Q: What does r2SCAN+D3(BJ) give for trigonal ordered In$_{0.75}$Ga$_{0.25}$Se in P3m1 (-2.4% uniaxial strain along [11-20], other dimensions held)?
A: The computed minimum direct band gap is 0.971 eV.

Task: estimate the TASK result for rhombohedral Bi1 I1 Sr2 in R$\bar{3}$m.
Answer: computed minimum direct band gap 2.560 eV

Task: estimate the DFT-PBEsol result for tetragonal hafnium silicate (HfSiO$_{4}$) in I4$_{1}$/amd (+1.5% uniaxial strain along [110]).
Answer: computed minimum direct band gap 5.695 eV

Q: What does HSE06+D3(BJ) give for monoclinic C$_{18}$H$_{12}$N$_{2}$O$_{2}$ in C2?
A: The computed minimum direct band gap is 3.779 eV.

Task: estimate the r2SCANh result for monoclinic Pb3 S1 Se1 Te1 in C2/m (-1.2% biaxial strain in the (100) plane).
Answer: computed minimum direct band gap 1.075 eV, E(ε) − E(0) 1.839 meV per atom and average in-plane stress (tensile positive) -0.827 GPa

Task: estimate the HSE06+D3 result for monoclinic silicon tetrabromide (SiBr$_{4}$) in C2/c.
Answer: computed minimum direct band gap 5.563 eV and median optical transition energy 10.40 eV

Q: What does evGW0@r2SCAN give for orthorhombic In1 O7 Pb2 Y1 in Imma (on the lattice of YInRu2O7)?
A: The computed minimum direct band gap is 2.303 eV.

Task: estimate the MS-PBEl result for Na2ZnSnSe4 in I-42m.
Answer: computed minimum direct band gap 2.114 eV

Task: estimate the DFT-HSE06 result for tetragonal ordered BaSe$_{0.8}$Te$_{0.2}$ in I4/m.
Answer: computed minimum direct band gap 2.773 eV and orientationally averaged effective hole mass (harmonic average) 0.491 m_0

Task: estimate the DFT-HSE06 result for Li3YAs2 in P-3m1 (on the lattice of Li3AcAs2).
Answer: computed minimum direct band gap 1.894 eV and orientationally averaged effective hole mass (harmonic average) 0.295 m_0

Task: estimate the r2SCAN+D3(BJ) result for triclinic C$_{7}$H$_{5}$NTe$_{5}$ in P$\bar{1}$ (remark: doubtful: the cells may differ in a second way, such as a distortion that only some of them made, so their differences needn't come from the stated change).
Answer: computed minimum direct band gap 0.456 eV

Q: What does GW (G0W0 from HSE06) give for rhombohedral Cs3 F6 Rh1 in R$\bar{3}$?
A: The computed minimum direct band gap is 7.004 eV.

Q: What does DFT-HSE06 give for rhombohedral In6 O12 W1 in R$\bar{3}$ (+1.6% biaxial strain in the (10-10) plane)?
A: The computed minimum direct band gap is 3.653 eV, the E(ε) − E(0) is 4.643 meV per atom and the average in-plane stress (tensile positive) is 3.923 GPa.

Task: estimate the v2-sregTM result for tetragonal carbon dioxide (CO$_{2}$) in P4$_{2}$/mnm.
Answer: computed minimum direct band gap 6.962 eV

Q: What does HLE17 give for hexagonal Rb1 S2 Yb1 in P6$_{3}$/mmc (remark: 4f levels left out)?
A: The computed minimum direct band gap is 3.774 eV.

Q: What does M06 give for monoclinic Ca1 O5 Si2 in C2/c (on the lattice of CaGe2O5)?
A: The computed minimum direct band gap is 6.600 eV.

Task: estimate the DFT-HSE06 result for rhombohedral Li7 O6 Ta1 in R3 (+4.5% shear strain between [11-20] and [1-100]).
Answer: computed minimum direct band gap 6.335 eV, orientationally averaged effective hole mass (harmonic average) 1.161 m_0, E(ε) − E(0) 3.195 meV per atom and shear stress 2.446 GPa

Q: What does optB86b-vdW give for trigonal F6 Li1 Pb1 Rb1 in P312 (on the lattice of RbLiGeF6)?
A: The computed minimum direct band gap is 3.989 eV.

Task: estimate the DFT-PBEsol result for orthorhombic Bi1 Mg2 N4 Sb1 in Pmn2$_{1}$.
Answer: computed minimum direct band gap 1.510 eV

Q: What does DFT-HSE06 give for monoclinic Al1 Ga5 P2 Sb4 in C2?
A: The computed minimum direct band gap is 1.297 eV.

Q: What does HSE06+D3(BJ) give for C8H9NOSe in P-1 (at 1.5 GPa)?
A: The computed minimum direct band gap is 4.095 eV and the orientationally averaged effective hole mass (harmonic average) is 2.795 m_0.

Q: What does optB88-vdW give for tetragonal Ag4 Au1 Cu1 Nb2 Te8 in I$\bar{4}$m2 (at 4.5 GPa)?
A: The computed minimum direct band gap is 1.188 eV.

Q: What does DD-RSH-CAM give for Cs2Ag3I2Br3 in C2/m?
A: The computed minimum direct band gap is 4.856 eV.

Q: What does PBEsol+D3 give for triclinic C$_{46}$H$_{26}$Br$_{6}$N$_{8}$O$_{12}$ in P$\bar{1}$ (at 3 GPa)?
A: The computed minimum direct band gap is 1.239 eV.

Task: estimate the DFT-HSE06 result for tetragonal Be1 Ru1 Si1 in I4mm.
Answer: computed minimum direct band gap 1.400 eV and orientationally averaged effective hole mass (harmonic average) 0.158 m_0

Task: estimate the WC result for monoclinic Hg1 Na1 Se1 in C2/m (+2% uniaxial strain along [001]).
Answer: computed minimum direct band gap 1.232 eV

Task: estimate the AK13 result for rhombohedral ordered Hg$_{0.25}$Mg$_{0.75}$Se$_{0.5}$Te$_{0.5}$ in R3m.
Answer: computed minimum direct band gap 1.728 eV

Q: What does DFT-PBEsol give for cubic In2 Ni1 O4 in Fd$\bar{3}$m (spins alternating (001) planes) (remark: doubtful: the gap is so narrow that the bands may be crossed or inverted)?
A: The computed minimum direct band gap is 0.292 eV.

Q: What does QSGW give for rutile tin dioxide?
A: The computed minimum direct band gap is 4.082 eV.
Experimentally, SnO2 (P42/mnm) has a band gap of 3.54 eV.

Q: What does DFT-HSE06 give for monoclinic Cd3 Hg3 Se2 Te4 in Cm?
A: The computed minimum direct band gap is 0.620 eV.

Q: What does GW (G0W0 from HSE06) give for SiO2 in P6222?
A: The computed minimum direct band gap is 9.461 eV.
As measured, SiO2 (P42/mnm) has an optical gap of 8.75 eV (single crystal, 290 K, optical absorption threshold).

Task: estimate the GW (G0W0 from PBEsol) result for C3H12BN in R3m (at 3 GPa).
Answer: computed minimum direct band gap 9.718 eV